Computed values

crystal; space group; system; method; remark; result; experiment
tetragonal tungsten(VI) oxide; P4/nmm, tetragonal; point defect Nb_W, 25% Nb substitution; DFT (PBE); -; "lattice parameter a 5.418 Å; unit cell dimension c 3.966 Å; average distance from the dopant site to its 5 nearest neighbors 1.940 Å; volume change per atom 1.727 %"; -
CoRu2Sn; Fm-3m, cubic; -; DFT (PBE); -; "lattice parameter a 6.195 Å; theoretical density 10.61 g/cm³; average nearest-neighbor distance 2.682 Å; shortest interatomic distance 2.682 Å"; -
Si2TaTi; P-6m2, hexagonal; point defect Nb_Ta, 1 out of 9; DFT (r2SCAN); doubtful: the cells may differ in a second way, such as a distortion that only some of them made, so their differences needn't come from the stated change; lattice parameter a 2.947 Å; -
tetragonal CsAuCl3 perovskite; I4/mmm; -; DFT (PBEsol); -; "lattice parameter a 7.309 Å; unit cell dimension c 10.82 Å; theoretical density 5.010 g/cm³; average nearest-neighbor distance 2.611 Å; ⟨d_NN⟩ for Cl 2.347 Å"; a = 7.51, c = 10.89 Å (K7_6)
ordered InSe0.5S0.5; P63mc, hexagonal; -; PBE+D3(BJ); -; "lattice parameter a 3.944 Å; unit cell dimension c 16.42 Å; theoretical density 5.113 g/cm³; average nearest-neighbor distance 2.592 Å; average layer-to-layer distance 8.212 Å"; -
Mg (magnesium); Fm-3m, cubic; point defect Cu_Mg, 1 out of 27; DFT (PBEsol); -; "lattice parameter a 4.445 Å; average distance from the dopant site to its 12 nearest neighbors 3.062 Å; volume change per atom -2.906 %"; -
CGe7; Cm, monoclinic; point defect Al_Ge (site 6 of 7), 7.14% Al substitution; DFT (PBEsol); -; "lattice parameter a 12.76 Å; b-axis lattice constant 3.715 Å; unit cell dimension c 6.790 Å; average distance from the dopant site to its 4 nearest neighbors 2.490 Å; volume change per atom 0.013 %"; -
cubic CsSrCl3; Pm-3m; -; DFT (r2SCAN); -; "lattice parameter a 5.669 Å; theoretical density 2.979 g/cm³; average nearest-neighbor distance 3.070 Å; average distance d_avg from Sr to the 6 nearest atoms 2.835 Å"; -
CdS2SeZn2; P3m1, trigonal; point defect Al_Zn (next to 3 S and 1 Se), 1 out of 8; DFT (PBEsol); -; "lattice parameter a 3.986 Å; unit cell dimension c 9.804 Å; average distance from the dopant site to its 4 nearest neighbors 2.370 Å; volume change per atom 1.785 %"; -
Al4As3P; P-43m; Zn substituting for Al, 1 in 16; DFT (PBE); -; "lattice parameter a 5.676 Å; average distance from the dopant site to its 4 nearest neighbors 2.454 Å; volume change per atom -0.102 %"; -
AgCsF3; I4/mcm, tetragonal; -; DFT (r2SCAN); -; "lattice parameter a 6.334 Å; unit cell dimension c 8.722 Å; theoretical density 5.653 g/cm³; average nearest-neighbor distance 2.322 Å; average distance d_avg from Cs to the 12 nearest atoms 3.141 Å"; a = 6.489, c = 8.52 Å (powder, X-ray diffraction)
AgIn2Na3; Fd-3m, cubic; point defect Mg_Ag, 1 out of 4; DFT (r2SCAN); -; "lattice parameter a 13.74 Å; average distance from the dopant site to its 6 nearest neighbors 3.014 Å; volume change per atom 2.261 %"; -
Ba2O6SnZr; Fm-3m, cubic; point defect Sb_Sn, 1 out of 4; DFT (PBE); -; "lattice parameter a 8.445 Å; average distance from the dopant site to its 6 nearest neighbors 2.139 Å; volume change per atom 0.995 %"; -
AsIn3P2; Imm2, orthorhombic; -; DFT (r2SCAN); -; "lattice parameter a 4.225 Å; b-axis lattice constant 12.67 Å; unit cell dimension c 5.969 Å; theoretical density 5.002 g/cm³; average nearest-neighbor distance 2.570 Å; shortest interatomic distance 2.559 Å"; -
LiGaS2 (lithium thiogallate); I-42d, tetragonal; point defect Cl_S, 1 out of 16; DFT (PBE); -; "lattice parameter a 5.623 Å; unit cell dimension c 10.68 Å; average distance from the dopant site to its 4 nearest neighbors 2.524 Å; volume change per atom 1.536 %"; -
SiGe; R3m; Al substituting for Si (next to 3 Ge and 1 Si), under +2.4% of biaxial strain in the (0001) plane ({111} on the underlying cubic axes), 1 in 16; DFT (PBEsol); -; "lattice parameter a 8.044 Å; unit cell dimension c 9.561 Å; average distance from the dopant site to its 4 nearest neighbors 2.478 Å; volume change per atom 0.251 %"; -
ordered MgSe0.75Te0.25; Cm, monoclinic; point defect Sb_Se (site 1 of 3), 8.33% antimony, -1.5% biaxial epitaxial strain on (001), i.e. {10-11} referred to the hexagonal parent cell; DFT (PBEsol); -; "lattice parameter a 15.50 Å; b-axis lattice constant 4.244 Å; unit cell dimension c 7.638 Å; average distance from the dopant site to its 4 nearest neighbors 2.752 Å; volume change per atom 0.330 %"; -
ScGe2SbTe5; P3m1; S substituting for Te (next to 3 Sb), 1 in 20; rVV10; -; "lattice parameter a 4.264 Å; unit cell dimension c 17.25 Å; average distance from the dopant site to its 3 nearest neighbors 2.707 Å; volume change per atom -1.102 %"; -
ordered CuIn0.5Al0.5O2; P-1, triclinic; point defect Pb_Al, 1 out of 4; DFT (PBE); -; "lattice parameter a 3.225 Å; b-axis lattice constant 5.595 Å; unit cell dimension c 6.077 Å; average distance from the dopant site to its 6 nearest neighbors 2.442 Å; volume change per atom 6.559 %"; -
O6ReW; P4/mmm, tetragonal; point defect Ta_W, 1 out of 4; DFT (PBE); -; "lattice parameter a 3.818 Å; unit cell dimension c 7.645 Å; average distance from the dopant site to its 6 nearest neighbors 1.963 Å; volume change per atom 0.996 %"; -
ordered Cd0.5Mg0.5S0.5Te0.5; P3m1, trigonal; -; DFT (r2SCAN); -; "lattice parameter a 4.348 Å; unit cell dimension c 14.21 Å; theoretical density 4.232 g/cm³; average nearest-neighbor distance 2.626 Å; average distance d_avg from Mg to the 4 nearest atoms 2.687 Å"; -
TaNb5N6; Pmm2; -; DFT (PBE); -; "lattice parameter a 2.958 Å; b-axis lattice constant 8.657 Å; unit cell dimension c 5.124 Å"; -
ordered BiSbSe1.5Te1.5; Pm, monoclinic; -; PBE+D3(BJ); -; "lattice parameter a 7.280 Å; b-axis lattice constant 4.204 Å; unit cell dimension c 10.08 Å; theoretical density 7.106 g/cm³; average nearest-neighbor distance 2.905 Å; cell angle beta (conventional cell) 103.9 deg"; -
Ni7Sn4; P-6m2, hexagonal; -; DFT (PBE); -; "lattice parameter a 4.260 Å; unit cell dimension c 10.42 Å"; -
O1-cobalt dioxide; P-3m1, trigonal; point defect N_O, 1 out of 18; r²SCAN+D3(BJ); -; "lattice parameter a 2.791 Å; unit cell dimension c 4.223 Å; average distance from the dopant site to its 3 nearest neighbors 1.772 Å; volume change per atom -0.629 %"; -
α-tin monoselenide; Pnma, orthorhombic; -; rev-vdW-DF2; -; "lattice parameter a 11.72 Å; b-axis lattice constant 4.209 Å; unit cell dimension c 4.439 Å; theoretical density 6.000 g/cm³; average nearest-neighbor distance 2.777 Å; average layer-to-layer distance 5.858 Å"; a = 11.48, b = 4.15, c = 4.43 Å (orthorhombic Pnma layered, ceramic, 300 K, Pnma setting, XRD, on the paper's own axes), density = 6.18 g/cm³ (orthorhombic)
AgVOSe; Pmm2; -; DFT (r2SCAN); -; "lattice parameter a 3.515 Å; b-axis lattice constant 3.856 Å; unit cell dimension c 5.482 Å"; -
C15 Laves phase BaPd2; Fd-3m; Ag substituting for Pd, 1 in 16; DFT (r2SCAN); -; "lattice parameter a 8.043 Å; average distance from the dopant site to its 6 nearest neighbors 2.837 Å; volume change per atom 0.897 %"; -
C2SiTi; P3m1, trigonal; point defect P_C (next to 1 Si and 3 Ti), 1 in every 16, with -1.5% equibiaxial strain parallel to (0001) in the ordered crystal's frame; DFT (PBEsol); -; "lattice parameter a 3.131 Å; unit cell dimension c 10.89 Å; average distance from the dopant site to its 4 nearest neighbors 2.245 Å; volume change per atom 2.094 %"; -
NdB6; Pm-3m; -; DFT (PBEsol); -; lattice parameter a 4.106 Å; a = 4.128 Å
IrMo4Pt3; Pmm2, orthorhombic; point defect Ta_Mo (site 4 of 4), 12.5% Ta substitution; DFT (LDA); -; "lattice parameter a 2.725 Å; b-axis lattice constant 4.441 Å; unit cell dimension c 9.744 Å; average distance from the dopant site to its 12 nearest neighbors 2.758 Å; volume change per atom 0.891 %"; -
anatase-type ZrO2; I41/amd; -; DFT (PBE); -; "lattice parameter a 4.031 Å; unit cell dimension c 10.76 Å; theoretical density 4.681 g/cm³; average nearest-neighbor distance 2.083 Å; average distance d_avg from Zr to the 6 nearest atoms 2.110 Å"; ZrO2 (phase not stated): density = 5.68 g/cm³ (powder, 298 K)